Computed values

[Boltzmann equation in the hybrid HSE06] CaMn₄O₈ [P1̄] (remark: without scattering by spins): κ_ph anisotropy ratio (max/min, 300 K, HSE06-BTE) = 2.81, phonon thermal conductivity κ_ph in the direction where it is lowest, from the Boltzmann equation with HSE06 at 300 K = 4.42 W m⁻¹ K⁻¹, direction-averaged lattice thermal conductivity κ_lat at 300 K from the HSE06 phonon BTE = 8.91 W m⁻¹ K⁻¹, directionally averaged HSE06 κ_L at 300 K with 50 nm grains = 5.3 W m⁻¹ K⁻¹
[hybrid DFT (HSE06)] CuN₃ [I4₁/amd]: calculated energy gap = 2.04 eV [measured: CuN3 (I41/a): band gap 4.17 eV]
[rev-vdW-DF2] LiBeAs [P4/nmm]: volume per atom = 14.3 Å3/atom [measured: volume 14.57 Å³/atom (diffraction)]
[r2SCAN+rVV10] double perovskite Ba₂MgWO₆ [Fm3̄m]: G = 86 GPa, Young's modulus = 215 GPa
[DFT (PBEsol)] TiNb₂C₂(0001) [R3̄m]: surface energy σ = 2.67 J m-2
[DFT (PBEsol)] BaPtBi [P-6m2]: compression modulus = 55 GPa
[r2SCAN+rVV10] Y4ZnTe3 [Pm-3m]: G = 32 GPa, Young's modulus = 83 GPa
[DFT (r2SCAN)] ZnBe₃Se₄ [P4̄3m]: ρ_calc = 4.56 g/cm^3, energy above the lowest-energy combination of other phases = 24 meV per atom, cohesive energy (E_coh) = 3.77 eV per atom
[DFT (r2SCAN)] CsAlS₂ [C2/c]: ρ_calc = 3.28 g/cm^3, energy above the lowest-energy combination of other phases = 15 meV per atom, cohesive energy (E_coh) = 4.09 eV per atom
[r2SCAN, intrinsic part, bands filled at 300 K] MgBi₂ [C2/m]: collinear spin Hall conductivity from r2SCAN with spins parallel to the spin current = 185 ħ/e S/cm, σ_SH (r2SCAN) = 498 ħ/e S/cm
[DFT (r2SCAN)] Rh₄SnSb [Cmcm]: rms group velocity of electrons at the Fermi energy = 2.81 10⁵ m/s, plasma energy along the a direction = 3.09 eV, b-axis plasma energy ħω_p = 2.27 eV, Drude plasma frequency for E ∥ c = 3.66 eV
[r2SCAN+U] CaLaMnNbO₆(010) [Pc]: ionization potential = 5.03 eV
[G0W0 with spin-orbit coupling] tetragonal BiOBr [P4/nmm]: calculated energy gap = 3.18 eV [measured: band gap 2.8 eV]
[Meep, on r2SCAN+U with the gap of HSE06] Fe₂O(SO₄)₂ [C2/m], gap: HSE06, wavelength: 276, period: 110, width: 33, height: 167: extinction ratio of the wire grid at 276 nm = 12.1 dB, wire-grid polarizer transmittance at 276 nm = 62 %
[DFT (r2SCAN)] N-melilite (Y₂Si₃O₃N₄): total magnetic moment per atom = 0.00 μB/atom
[DFT (r2SCAN)] alpha-BeSO₄: ΔE_f = -1.98 eV per atom [measured: formation enthalpy -1197 kJ/mol (298 K)]
[DFT (r2SCAN)] Hf₄GaN₂(101̄2) [P6₃/mmc]: surface energy σ = 1.98 J m-2
[hybrid DFT (HSE06)] NiGeO₃ [R3̄]: Λ at κ_cum/κ_L = 0.5 (HSE06 phonon BTE, 300 K) = 66.8 nm, relative contribution of four-phonon processes to the scattering of heat-carrying modes at 300 K, from the Boltzmann transport equation with HSE06 = 3.1 %
[hybrid DFT (HSE06)] SrMgB2O5 [P21/c]: calculated energy gap = 6.62 eV
[DFT (r2SCAN)] Pd₄Cu₅Sb [P1̄]: current spin polarization (I_maj − I_min)/(I_maj + I_min) = 0.00 %, minimum plasma energy ħω_p over all directions = 3.87 eV, plasma frequency maximized over polarization directions = 5.99 eV, ρλ product = 14.5 10⁻¹⁶ Ω m², best-axis resistivity scaling figure of merit ρ_0 × λ = 10.0 10⁻¹⁶ Ω m², ρλ figure of merit along the least favorable axis = 20.6 10⁻¹⁶ Ω m²
[hybrid DFT (HSE06)] CuPt-ordered InGaP₂ [R3m]: calculated energy gap = 1.49 eV [measured: band gap 1.85 eV (CuPt-ordered, 298 K, ordered alloy, smallest gap observed)]
[Boltzmann equation in the hybrid HSE06] MgBe₂Se₃ [Cmc2₁], temperature: 300: HSE06 lattice thermal conductivity κ_lat at 300 K, averaged over x, y and z = 20.2 W m⁻¹ K⁻¹, phonon thermal conductivity κ_ph in the direction where it is lowest, from the Boltzmann equation with HSE06 at 300 K = 18.73 W m⁻¹ K⁻¹, κ_ph anisotropy ratio (max/min, 300 K, HSE06-BTE) = 1.12, HSE06-BTE average phonon linewidth normalized by frequency at 300 K = 0.60 %, coherence fraction κ_C/κ_L at 300 K (HSE06, BTE) = 1.00 %
[Boltzmann equation in r2SCAN+U] YMoO₃ [Pnma] (remark: without scattering by spins): r2SCAN+U direction-averaged lattice thermal conductivity κ_L at 300 K = 2.00 W m⁻¹ K⁻¹
[optB86b-vdW] β-TaON [P2₁/c]: volume per atom = 10.7 Å3/atom [measured: volume 10.66 Å³/atom (diffraction)]